{"formula": "γ-FeO(OH)", "sg": "Cmc2₁", "xc": "r2SCAN+U+rVV10", "bulk modulus [GPa]": 101, "lab value": "FeO(OH) (Pnma): bulk modulus = 111 GPa (compression to 24.5 GPa at room temperature)"}
{"formula": "BaZnIn2Sn", "sg": "Imm2", "xc": "r²SCAN", "bulk modulus [GPa]": 45}
{"formula": "ScFe₆Si₆", "sg": "P6/mmm", "xc": "r²SCAN", "bulk modulus [GPa]": 159}
{"formula": "Ba₃Hf₂TiO₉", "sg": "P3̄m1", "xc": "r²SCAN", "bulk modulus [GPa]": 174}